Simulation summary

crystal, space group, system, measured, method, result
Bi2Mn4O9, Pbam, -, -, PBE+U, total magnetic moment per atom 1.07 μB/atom
hexagonal CsCdBr₃, P6₃/mmc, +2% uniaxial strain along [11-20], "unstrained CsCdBr3 (P63/mmc): a = 7.675, c = 6.722 Å (X-ray diffraction); unstrained CsCdBr3 (hexagonal, P63/mmc): density 4.77 g/cm³", DFT-PBE, unit-cell parameter a 7.895 Å; c-axis length 6.900 Å; calculated density 4.269 g/cm3; mean distance to the closest neighbouring atom 3.039 Å; minimum distance from Cd to its nearest neighbors 2.810 Å; longest Cd bond length in the first coordination shell 2.821 Å
rhombohedral TiTaO₄, R3̄m, -, -, DFT-PBE, enthalpy of formation -2.64 eV atom⁻¹
monoclinic FeCoB₂, P2₁/m, +0.75% uniaxial strain along [010], -, DFT-PBE, electronic density of states near the Fermi level (within about 0.2 eV) 0.653 states/eV per atom; degree of spin polarisation around EF -67.57 %; largest local spin magnetic moment μ_spin 1.086 μ_B; elastic strain energy 0.383 meV per atom; axial stress under uniaxial loading (tensile positive) 2.089 GPa